low-temperature phase MnBi: theory against experiment

Net moment. Calculations give 1.712 μB/atom with optB88-vdW, 1.95 μB/atom with r2SCAN+rVV10, 1.974 μB/atom with rSCAN, 1.683 μB/atom with GGA-PBEsol and 1.975 μB/atom with r²SCAN. In the lab it is 1.92 μB (saturation moment per atom, NiAs type, low-temperature phase), 1.98 μB (saturation moment per atom, NiAs type, annealed above 200 C), 2.05 μB (saturation moment per atom, 5 K, SQUID magnetometry) and 1.9 μB (saturation moment per atom, NiAs type).

Band gap. Calculations give 0.00 eV with r2SCAN+rVV10, 0.00 eV with optB88-vdW, 0.00 eV with rSCAN, 0.00 eV with GGA-PBEsol and 0.00 eV with r²SCAN. In the lab it is 0 eV (low-temperature phase, NiAs type, metallic, no gap).

Volume. Calculations give 22.86 Å³/atom with optB88-vdW, 24.32 Å³/atom with r²SCAN, 21.71 Å³/atom with GGA-PBEsol and 23.78 Å³/atom with r2SCAN+rVV10. In the lab it is 24.50 Å³/atom (diffraction).

Lattice constant a. Calculations give 4.296 Å with r²SCAN. In the lab it is 4.28 Å (NiAs type), 4.26 Å (NiAs type), 4.3 Å (NiAs type) and 4.287 Å (NiAs type, 300 K).

Density. Calculations give 9.22 g/cm³ with r2SCAN+rVV10 and 9.01 g/cm³ with r²SCAN. Measurements give 9.013 g/cm³ (low-temperature phase (LTP), calculated from unit cell) and 8.8 g/cm³ (hexagonal).

Debye temperature. Calculations give 195 K with r²SCAN. Measurements give 145 K (LTP (low-temperature phase), NiAs type, calorimetric) and 160 K (calorimetric, linear fit of cP/T against T^2 just above 2.5 K).

Lattice constant c. Calculations give 6.095 Å with r²SCAN. Measurements give 6.112 Å (NiAs type).

Formation energy. Calculations give -0.051 eV/atom with r2SCAN+rVV10 and -0.045 eV/atom with r²SCAN. Measurements give -19.7 kJ/mol, or -0.102 eV per atom (formation enthalpy), -20.1 kJ/mol, or -0.104 eV/atom (formation enthalpy, NiAs type, 298 K) and -19.61 kJ/mol, or -0.1016 eV/atom (formation enthalpy, powder).

Resistivity at 300 K. Calculations give 15 μΩ cm with GGA-PBEsol. Experiment gives 55 μΩ cm (low-temperature phase, NiAs type, single crystal, 298 K).